First-principles data

formula, space group, system, experiment, theory, volume per atom [Å3/atom]
face-centered cubic titanium, -, at 4 GPa, Ti (P63/mmc) at ambient pressure: volume = 17.66 Å³/atom (diffraction), PBEsol, 16.1
bcc lithium, -, at 1 GPa, "Li (Im-3m) at ambient pressure: volume = 21.05 Å³/atom (20 K, diffraction)", PBE, 19.0
Y3LuPt4Sb4, P-43m, -, -, LDA, 22.4
LiF (lithium fluoride), -, -, volume = 8.17 Å³/atom (diffraction), PBEsol, 8.0
CSi5, I-4m2, -, -, LDA, 15.9
TiP-type ZrAs, P63/mmc, -, volume = 20.16 Å³/atom (diffraction), r²SCAN, 20.5
BaPbW₂O₈, I-4, -, -, PET-OMAD-S (machine-learned potential), 15.7
CdBeSSe, P3m1, -, -, LDA, 20.1
B3N2P, I-4m2, +2% biaxial strain in the (100) plane, -, GFN1-xTB (tight binding), 8.1
indium monotelluride-II, -, -, volume = 29.22 Å³/atom (diffraction), PBEsol, 29.2
Hg₂S, Pn-3m, -, -, PET-MAD-S 1.6 (machine-learned potential), 34.4
kotulskite (palladium monotelluride), P6₃/mmc, at 3 GPa, PdTe (P63/mmc) at ambient pressure: volume = 21.17 Å³/atom (diffraction), rev-vdW-DF2, 21.7
NaH, Fm-3m, -, volume = 14.53 Å³/atom (diffraction), PBEsol, 13.8
Nb₂AlC MAX phase, -, -, -, PBEsol, 14.3
cubic mercuric fluoride, -, -, volume = 14.17 Å³/atom (diffraction), r²SCAN+rVV10, 14.2
antifluorite Li2Se, Fm-3m, +2% uniaxial strain along [111], unstrained Li2Se (Fm-3m): volume = 18.05 Å³/atom (diffraction), PBEsol, 17.8
Cd₂HgS₃, P3m1, -, -, Stillinger-Weber (force field), 24.9
CaCd₂P₂, P-3m1, -, volume = 22.28 Å³/atom (diffraction), PET-OMat-S (machine-learned potential), 22.8
fcc technetium, -, -, Tc (P63/mmc): volume = 14.30 Å³/atom (diffraction), PBEsol, 14.1
beta-LiAl, Fd-3m, +1% biaxial strain in the (001) plane, -, PET-OMat-S (machine-learned potential), 16.1
CSi3, P3m1, -, -, PBEsol, 14.5
alpha-Sn, Fd-3m, -3% biaxial strain in the (001) plane, unstrained Sn (Fd-3m): volume = 34.19 Å³/atom (diffraction), GFN1-xTB (tight binding), 33.7
TiMoC, P3m1, -, -, PBEsol, 12.3
AlSb, F-43m, -1.5% biaxial strain in the (110) plane, unstrained AlSb (F-43m): volume = 28.86 Å³/atom (diffraction), PBEsol, 28.6